First-principles data

## cesium hexabromotungstate(V) (CsWBr6) (space group R-3m)
LDA results
remark: without LO-TO splitting
highest zone-center phonon: 247 cm-1

## MgCd3O4 (space group Pmmm)
PBEsol results
remark: without LO-TO splitting
highest zone-center phonon: 475 cm-1

## indium arsenate (InAsO4) (space group I41/amd)
LDA results
remark: without LO-TO splitting
highest zone-center phonon: 887 cm-1

## CaPdNiP2 (space group I-4m2), +2.4% axial strain in the [001] direction
r2SCAN results
remark: without LO-TO splitting
highest zone-center phonon: 371 cm-1

## B11 TiAg (space group P4/nmm), +1.2% [100]/[001] shear strain
MACE-MPA-0 (machine-learned potential) results
remark: without LO-TO splitting
highest zone-center phonon: 281 cm-1

## AlB2-type hafnium diboride, -1.5% axial strain in the [11-20] direction
r2SCAN results
remark: without LO-TO splitting
highest zone-center phonon: 861 cm-1

## CsAg2ScP2O8 (space group P-3m1)
PBEsol results
remark: without LO-TO splitting
highest zone-center phonon: 1119 cm-1

## nitrogen (N) (space group C2221)
r²SCAN+D3(BJ) results
remark: without LO-TO splitting
highest zone-center phonon: 2414 cm-1
measured: N2 (Pa-3): highest zone-centre phonon 2328 cm⁻¹ (Raman)